DFT results

At the r2SCAN meta-GGA level, Dy2ThSi4 in Immm shows a density of 7.56 g/cm^3, a ΔE vs. competing phases of -19 meV/atom and a DOS at the Fermi level of 0.37 per eV per atom. At the r2SCAN meta-GGA level, Ti$_{5}$Al$_{2}$N$_{3}$ in R$\bar{3}$m, No. 166 shows a net spin moment of 0.00 μ_B/atom. According to r2SCAN+rVV10, Mo$_{7}$La$_{7}$O$_{30}$ in R$\bar{3}$, No. 148 has a formation energy from the elements of -2.95 eV per atom. At the r2SCAN meta-GGA level, MoSc$_{2}$Ba$_{3}$O$_{9}$ in P$\bar{3}$m1, No. 164 shows a calculated energy band gap of 2.24 eV. According to r2SCAN meta-GGA, Rh$_{2}$MgTe$_{4}$ in C2/m, No. 12 has a net spin moment of 0.00 μ_B/atom. According to r2SCAN+U, Mo$_{7}$Ca$_{8}$Ba$_{8}$PoF$_{56}$ in P1, No. 1 has a calculated energy band gap of 1.56 eV. At the r2SCAN+D4 level, tetraarsenic trisulfide (As$_{4}$S$_{3}$) in R$\bar{3}$m, No. 166 shows a calculated minimum direct energy gap of 0.26 eV. At the r2SCAN+rVV10 level, Al$_{3}$ScN$_{4}$ in Amm2, No. 38 shows a net spin moment of 0.00 μ_B/atom. At the r2SCAN meta-GGA level, Ba8Zn7Tc(CO3)8F16 in Pm shows a formation energy from the elements of -2.51 eV per atom. At the r2SCANh level, V$_{2}$Al$_{4}$O$_{9}$ in P$\bar{3}$c1, No. 165 shows a highest magnetic moment on any atom of 1.53 μ_B, a J$_{s}$ of 0.00 T and an energy of the lowest non-ferromagnetic order relative to the ferromagnetic state of -2 meV per magnetic atom. According to r2SCAN+rVV10, Ba$_{3}$As$_{4}$ in Fdd2, No. 43 has a formation energy from the elements of -1.21 eV per atom. According to r2SCAN+rVV10, magnesium orthogermanate (Mg$_{2}$GeO$_{4}$) in Imma, No. 74 has a K$_{0}$ of 164 GPa. Measurements on Mg2GeO4 (Pnma) find a bulk modulus of 124.6 GPa (powder, synchrotron XRD in a diamond-anvil cell).